First-principles data

formula & space group & system & functional & remark & top optical phonon [cm-1] & observed \\
\hline
C₂₈H₂₀N₂O₄ & C2/c, monoclinic & - & PET-OMat-S+D3(BJ) (machine-learned potential) & without LO-TO splitting & 3191 & - \\
IrTlS₂ & P6₃/mmc, hexagonal & - & hybrid DFT (HSE06) & without LO-TO splitting & 339 & - \\
PbLaFeSnO6 & Pc & - & DFT (PBEsol) & not the ground state; without LO-TO splitting & 642 & - \\
ordered In₀.₅Al₀.₅P₀.₅Sb₀.₅ & Pmc2₁, orthorhombic & - & DFT (PBEsol) & without LO-TO splitting & 379 & - \\
Cr3Fe & Pm-3n & - & DFT-LDA & doubtful; without LO-TO splitting & 313 & - \\
ordered ScBiTe₀.₅Se₀.₅ & P4mm, tetragonal & - & PET-OMAD-S (machine-learned potential) & without LO-TO splitting & 232 & - \\
ZnPd₂Ca₂ & Immm, orthorhombic & - & hybrid DFT (HSE06) & without LO-TO splitting & 202 & - \\
CdGeO3 & R-3c & at 20 GPa & DFT (PBEsol) & without LO-TO splitting & 837 & - \\
Sb₂Ga₃As₅ & Imm2, orthorhombic & - & PET-OMat-S+D3(BJ) (machine-learned potential) & without LO-TO splitting & 270 & - \\
Tl₂La₄O & I4/mmm, tetragonal & - & hybrid DFT (HSE06) & without LO-TO splitting & 337 & - \\
Au₂La₃Si₄ & C2/m, monoclinic & - & SevenNet-0 (machine-learned potential) & without LO-TO splitting & 398 & - \\
carbon dioxide-III & Cmce, orthorhombic & - & r2SCAN+D3(BJ) & without LO-TO splitting & 2391 & CO2 (alpha-CO2 (cubic), Pa-3): highest zone-centre phonon = 2344 cm⁻¹ (film, 65 K, infrared transmission spectroscopy) \\